HISS predicts that TaNi5 in Cmmm, orthorhombic ((001)-plane biaxial strain: -0.75%) has a volume of 11.2 Å³ per atom.
SG4 gives CuInGa4Se8 in P-42m, tetragonal a volume of 23.8 Å³ per atom.
SevenNet-0 (machine-learned potential) predicts that B2S3 in Cmc21, orthorhombic (uniaxial [100] strain of -0.5%) has a volume of 15.4 Å³ per atom. As measured, unstrained B2S3 (P21/c) has a volume of 20.04 Å³/atom (diffraction).
PET-MAD-S 1.6 (machine-learned potential) predicts that In2GaAl2N5 in R3m has a volume of 12.6 Å³ per atom.
PBEsol gives Hf2RuPd in P4/mmm, tetragonal a volume of 17.1 Å³ per atom.
r2SCAN predicts that Ca2NiPd in Immm has a volume of 20.6 Å³ per atom.
r2SCAN predicts that In3GaAs3Bi in R3m has a volume of 29.3 Å³ per atom.
r2SCANh+SOC gives RbICl2 in P63/mmc, hexagonal a volume of 46.8 Å³ per atom.
r2SCAN predicts that ordered Al0.6Ga0.4Sb0.4As0.6 in Cm, monoclinic ((001)-plane biaxial strain: +1%) has a volume of 25.5 Å³ per atom.
HSE06 gives TiVCN in P4mm, tetragonal a volume of 9.1 Å³ per atom.
r2SCAN+SOC predicts that YScRuAg in P4mm, tetragonal has a volume of 19.9 Å³ per atom.
HSE06 gives L10 NbIr a volume of 15.6 Å³ per atom. As measured, it has a volume of 15.66 Å³/atom (diffraction).
r2SCAN predicts that cubic BaSnO3 has a volume of 14.1 Å³ per atom. Experimentally, it has a volume of 13.87 Å³/atom (diffraction).
PBEsol gives K2PdO2 in Cmc21 a volume of 16.3 Å³ per atom.
r2SCAN gives ordered Zn0.5Cd0.5SnP1.5As0.5 in P1, triclinic a volume of 24.7 Å³ per atom.
LDA gives NiAs-type BaO in P63/mmc a volume of 19.5 Å³ per atom.
HSE06 gives In2Al5As4Bi3 in R3m, rhombohedral a volume of 28.2 Å³ per atom.
r2SCAN predicts that TaB in Cmcm, orthorhombic (uniaxial [001] strain of +0.75%) has a volume of 11.3 Å³ per atom. In the lab, unstrained TaB (Cmcm) shows a volume of 11.21 Å³/atom (diffraction).
rVV10 predicts that ZrPt2S2Se4 in P3m1 has a volume of 22.5 Å³ per atom.
PET-OMAD-S+D3(BJ) (machine-learned potential) gives Al6P5As in P3m1 a volume of 20.3 Å³ per atom.
r2SCAN+D3(BJ) gives ZrTeS4 in P2/m a volume of 23.7 Å³ per atom.
r2SCAN gives AuCu in Pmmn, orthorhombic a volume of 14.7 Å³ per atom. Measurements on AuCu (P4/mmm) find a volume of 14.39 Å³/atom (diffraction).
r2SCAN gives cubic perovskite MgTlF3 (at p = 8 GPa) a volume of 12.5 Å³ per atom.
r2SCAN predicts that ordered Mo0.25W0.75 in Immm, orthorhombic ((010)-plane biaxial strain: +1%) has a volume of 16.0 Å³ per atom.
HSE06 gives AlB2-type TiB2 ((10-10)-plane biaxial strain: +1.2%) a volume of 8.6 Å³ per atom. Measurements on unstrained TiB2 (P6/mmm) find a volume of 8.59 Å³/atom (diffraction).
r2SCAN predicts that AlBP2 in R3m, rhombohedral (at p = 4 GPa) has a volume of 15.5 Å³ per atom.
PBEsol gives LuPO4 in P4/nbm a volume of 10.3 Å³ per atom. As measured, LuPO4 (I41/amd) has a volume of 11.40 Å³/atom (diffraction).
PBEsol predicts that TaVW4Mo2 in P-4m2, tetragonal has a volume of 15.5 Å³ per atom.
HSE06 predicts that Ca2Pt3Au3Al4 in Cmmm, orthorhombic has a volume of 18.5 Å³ per atom.
MACE-MPA-0 (machine-learned potential) predicts that La6MnZnN2 in I4/mmm, tetragonal ((110)-plane biaxial strain: +2.4%) has a volume of 25.3 Å³ per atom.
r2SCAN gives NaBO2 in Cmc21, orthorhombic (uniaxial [010] strain of -1.5%) a volume of 12.9 Å³ per atom. Experimentally, unstrained NaBO2 (R-3c) has a volume of 11.08 Å³/atom (diffraction).
AM05 predicts that cubic V3Si (uniaxial [111] strain of +0.8%) has a volume of 12.6 Å³ per atom. Experimentally, unstrained V3Si (Pm-3n) has a volume of 13.15 Å³/atom (diffraction).